Neutral V_Mg (site 5 of 7) in Mg₁₄ZnAl intermetallic [Amm2, no. 38] (32-atom supercell, elemental reference states) was studied in MACE-MPA-0 (machine-learned potential), where its formation energy equals 0.81 eV.
Ga2AlPAs2 [P3m1] was studied in GGA-PBEsol, where its average volume per atom equals 22.2 Å³ per atom.
Within PW91, CsCl-type ruthenium monosilicide [Pm3̄m, no. 221] is found to have a density of states N(E) averaged over approximately E_F ± 0.4 eV of 0.147 states/eV per atom.
Within GGA-PBE, S substituting for N (next to 3 Si) in Hf3Si3N8 [R3] (1 in 16) is found to have a theoretical maximum bandgap in the neighbourhood of the Fermi energy of 2.362 eV and a theoretical highest occupied to lowest unoccupied eigenvalue gap of 0.000 eV.
The (11-20) surface of InAlPSb [R3m] (6.4 Å film) was studied in GGA-PBE, where its electron affinity (EA) equals 4.63 eV.
IrRhPt₂O₈ (iridium rhodium platinum oxide) [Pmmm, no. 47] was studied in revPBE (remark: doubtful: it includes the strain energy of another functional's geometry), where its mixing enthalpy with respect to Pmmm RhPtO₄ and Pmmm IrPtO₄ equals -9.461 meV atom⁻¹.
A sheet of Zr2Se3S [Cm] (1 layer) was studied in PBE+D3(BJ), where its mean nearest-neighbor separation equals 2.622 Å, its height difference Δz between the highest and lowest atoms equals 3.228 Å, its lattice constant a equals 3.732 Å and its b lattice parameter equals 6.449 Å.
Within GGA-PBEsol, C substituting for N (next to 1 In and 5 Sc) in Sc3InN4 [Cmmm] (6.25% C) is found to have a lattice constant a of 6.380 Å, a b lattice parameter of 9.075 Å, a cell parameter along the c axis of 3.213 Å, a mean distance between the dopant and its 6 nearest neighbours of 2.274 Å and a volume change per atom of 0.659 %.
The (001) surface of Ag₂CO₃ (disilver carbonate) [P2₁/m, no. 11] (9.8-Å-thick slab) was studied in HSE06@PBE, where its theoretical E_gap equals 2.41 eV. Experimentally, Ag2CO3 (P21/m) has an optical gap of 2.36 eV (from a Tauc plot for an indirect gap, at an unstated temperature, by diffuse reflectance, on a powder).
Within GGA-PBEsol, Cl_O (next to 6 Mg) in LiMg₆MnO₈ (lithium magnesium manganese oxide) [P4/mmm, no. 123] (1 of 16 replaced) is found to have an energy of substitution of 4.77 eV.
A nanosheet of beta-hafnium nitride iodide (thickness 1 layer) was studied in GGA-PBE, where its ionization potential (IP) equals 5.02 eV.
TiMo₃N₄ (titanium molybdenum nitride) [P6₃/mmc, no. 194] was studied in MACE-MPA-0 (machine-learned potential), where its Voigt–Reuss–Hill shear modulus equals 177.5 GPa, its E_VRH equals 461.5 GPa, its elastic stiffness coefficient c11 equals 606.6 GPa, its elastic stiffness coefficient c12 equals 259.6 GPa, its elastic stiffness coefficient c13 equals 247.1 GPa and its elastic stiffness coefficient c33 equals 752.6 GPa.
Within GGA-PBEsol, neutral Tiᵢ in Hf₂ZrTiO₈ (hafnium zirconium titanium oxide) [I4̄, no. 82] (24-site supercell) is found to have a maximum displacement of a host atom from its unrelaxed position of 0.222 Å.
Within optB86b-vdW, a nanosheet of C (carbon) [R3̄m, no. 166] (thickness 1 layer) is found to have a cleavage energy of 0.39 J m⁻².
Within GGA-PBEsol, Ge1 O4 Si1 [Cmmm, no. 65] is found to have an average volume per atom of 8.7 Å³ per atom.
Neutral V_Nb in KNbO₃ (potassium metaniobate) [Pm, no. 6] (30-site supercell) was studied in GGA-PBE (remark: doubtful), where its total magnetic moment per cell equals 1 Bohr magnetons.